r2SCAN gives ZrBiO3F3 [R3] (spin polarization neglected) an E_form of -2.44 eV per atom.
r2SCAN gives Ru3Ti8Si5 [I422] a ρ_calc of 5.79 g/cm^3, a signed distance to the hull of all other phases (positive above) of 114 meV/atom, a cohesive energy of 5.72 eV per atom and a DOS at E_F of 0.67 per eV per atom.
PBE gives CrSeBr [P3m1] a highest magnetic moment on any atom of 2.86 Bohr magnetons, a saturation magnetic polarisation J_s of 0.43 T and a FM stabilisation energy against the most favourable competing order of 0.2 meV per magnetic atom.
When Fe2LuO4 (R-3m) is measured, the net moment is 0.414 μB/atom (a saturated moment, from the magnetisation). r2SCAN predicts that Fe2LuO4 [R-3m] has a highest magnetic moment on any atom of 3.55 Bohr magnetons, a saturation magnetic polarisation J_s of 0.00 T and an absolute value of the spin polarization at E_F of 0.0 %.
r2SCAN predicts that Pt2MnLu2 [C2/c] has a highest magnetic moment on any atom of 3.93 Bohr magnetons, a saturation magnetic polarisation J_s of 0.00 T, an absolute value of the spin polarization at E_F of 0.0 % and a FM stabilisation energy against the most favourable competing order of -62.4 meV per magnetic atom.
r2SCAN predicts that LiMn(SO4)F [P-1] has an E_form of -2.08 eV per atom.
r2SCAN+rVV10 predicts that Bi2GaK2Rb [Ibam] has a volume per atom of 40.9 Å^3/atom.
r2SCAN+rVV10 gives Rb2N3I [P4/mbm] a volume per atom of 25.5 Å^3/atom.
r2SCAN gives Na2LaBiO4 [P2/c] an E_form of -2.15 eV per atom.
r2SCAN gives CoNbH3 [Cmcm] a ρ_calc of 7.23 g/cm^3, a signed distance to the hull of all other phases (positive above) of 29 meV/atom, a cohesive energy of 3.77 eV per atom and a DOS at E_F of 0.34 per eV per atom.
r2SCAN predicts that the (310) surface of cubic TiPbO3 has a surface energy σ of 0.91 J/m².
PBE predicts that Cd2Nd [Fd-3m] (remark: 4f levels left out) has a calculated VBM–CBM gap of 0.00 eV.
r2SCAN+U gives TiMnO4 [I41/a] (remark: the magnetic order is undecided) a total magnetic moment per atom of 0.00 μ_B/atom.
r2SCAN+rVV10 gives BiNaCs2Cl6 [Fm-3m] an E_form of -1.94 eV per atom.
In the lab, FeAgCsF6 (Pnma) shows a volume of 16.27 Å³/atom (diffraction). r2SCAN gives FeAgCsF6 [C2/c] a volume per atom of 17.1 Å^3/atom.
r2SCAN+U predicts that CrCs2Cl6 [Fm-3m] (remark: the magnetic order is undecided) has a highest magnetic moment on any atom of 2.06 Bohr magnetons, a saturation magnetic polarisation J_s of 0.09 T and a FM stabilisation energy against the most favourable competing order of 1 meV per magnetic atom.